With LDA, we obtain for Sc₂SN [P4/mmm] (remark: doubtful) a density of states within about 0.4 eV of the Fermi energy of 0.261 states/eV per atom.
Calculations on breithauptite (NiSb) (+3% uniaxial strain along [0001]) with r²SCAN yield a V/N of 17.4 Å³ per atom. As measured, unstrained NiSb (P63/mmc) has a volume of 17.22 Å³/atom (diffraction).
Calculations on rock-salt NaF [Fm3̄m] with PBE+D3 (remark: doubtful) yield a mh* (harmonic average over directions) of 2.474 m_e.
With PBEsol+D3(BJ), we obtain for cubic BP (-1.5% biaxial strain in the (111) plane) a computed smallest valence-to-conduction band gap at the same k-point of 3.162 eV. In experiments on BP (F-43m), the smallest direct gap is 4.25 eV (film, photo- and electroreflectance).
Calculations on rock-salt LiCl (-3% biaxial strain in the (110) plane) with TPSS yield a computed Eg of 6.72 eV. Experimentally, unstrained LiCl (NaCl structure, Fm-3m) has a band gap of 9.5 eV (approximate value).
Calculations on HfSiO₄ [I4₁/amd] (at 6 GPa) with PBEsol yield a bulk modulus B of 259 GPa.
With PBEsol, we obtain for CSi₂ [I4̄m2] a density of states within about 0.2 eV of the Fermi energy of 0.226 states/eV per atom.
Calculations on InSb-I (at 4 GPa) with PBE yield a V/N of 33.1 Å³ per atom. Experimentally, InSb (F-43m) at ambient pressure has a volume of 34.12 Å³/atom (diffraction).
Calculations on α-Sn [Fd-3m] with PBE (remark: doubtful) yield a density of states within about 0.2 eV of the Fermi energy of 0.084 states/eV per atom.
With PBEsol, we obtain for Ca2PI [R-3m] (remark: without LO-TO splitting) an ω_max(Γ) of 255 cm^-1.
With r²SCAN, we obtain for AlB2-type YB₂ [P6/mmm] (-0.75% biaxial strain in the (10-10) plane) an electrical resistivity at 300 K of 14.3 μΩ cm. When unstrained YB2 (P6/mmm) is measured, the resistivity is 39 μΩ cm (300 K).
Calculations on YRu2Si2 [I4/mmm] with r²SCAN yield a ρλ figure of merit for c-axis transport of 10.02 10⁻¹⁶ Ω m².